First-principles data

crystal & symmetry & case & experiment & functional & result \\
\hline
In2W3O12 & Pbcn & - & - & HLE17 & calculated direct gap Eg,dir 4.632 eV \\
CuBS2 & I-42d, no. 122 & - & band gap 3.61 eV (powder, UV-Vis diffuse reflectance) & DD-r2SCANH & calculated direct gap Eg,dir 2.721 eV \\
Mg3BN3 (magnesium boron nitride) & P4/mmm, no. 123 & biaxially strained by -0.75% in the (100) plane & - & hybrid DFT (HSE06) & calculated direct gap Eg,dir 1.446 eV; ΔE vs. the undeformed cell 1.416 meV/atom; avg. in-plane stress (+ = tension) -2.617 GPa \\
ZrTiO4 (zirconium titanate) & R-3m, no. 166 & - & ZrTiO4 (alloy, Pbcn): band gap 3.65 eV (diffuse reflectance at room temperature) & DFT (LDA) & calculated direct gap Eg,dir 1.816 eV \\